| Crystal | Space group | Method | Volume per atom [Å3/atom] | expt. |
|---|---|---|---|---|
| AgAl3As2Te2 | P-4m2 | r2SCAN | 27 | - |
| Sc3AlO6 | R-3, No. 148 | r2SCAN | 11 | - |
| Nb7Ga24Sb | P4/mmm, No. 123 | r2SCAN | 16 | - |
| BaO2·8H2O | C2/c, No. 15 | r2SCAN | 9 | - |
| Sc2Rh6P | Fm-3m, No. 225 | PBEsol | 15 | - |
| Tc3NiP4 | Pm | LDA | 13 | - |
| NdPt2B | P6222 | r2SCAN | 17 | volume 16.73 Å³/atom (diffraction) |
| perovskite SrIrO3 | - | PBEsol | 12 | - |
| BaCaTe4 | P4/nbm, No. 125 | r2SCAN+rVV10 | 35 | - |
| α-Y2Si2O7 | - | r2SCAN | 12 | volume 11.89 Å³/atom (diffraction) |
| NiIn31Sn16Se16 | P2, No. 3 | r2SCAN+rVV10 | 32 | - |
| K16Bi7ScCl40 | Cm, No. 8 | HSEsol | 27 | - |
| ZrVIr | Amm2, No. 38 | r2SCAN | 17 | - |
| Hf4C3N | R-3m, No. 166 | PBEsol | 12 | - |
| LiMgPtSb | F-43m, No. 216 | r2SCAN+rVV10 | 17 | - |
| Cu2TiSe3 | C2/m, No. 12 | r2SCAN+rVV10 | 19 | - |
| Pt4Ag5 | I4/mmm, No. 139 | r2SCAN | 16 | - |
| MgCd8Zn23Te32 | P-42m | r2SCAN+rVV10 | 30 | - |
| BaCa2Zn2 | Cmmm, No. 65 | r2SCAN | 34 | - |
| grossite (CaAl4O7) | - | r2SCAN | 12 | volume 12.42 Å³/atom (295 K, diffraction) |
| CaCoSi4O10 | P4/ncc, No. 130 | r2SCAN+U | 13 | - |
| Zr3Te2 | I4/mmm, No. 139 | r2SCAN+rVV10 | 26 | - |
| C15 Laves phase TaV2 | - | r2SCAN | 15 | volume 15.29 Å³/atom (diffraction) |
| antiperovskite Sc3AlC | Pm-3m, No. 221 | r2SCAN+rVV10 | 18 | - |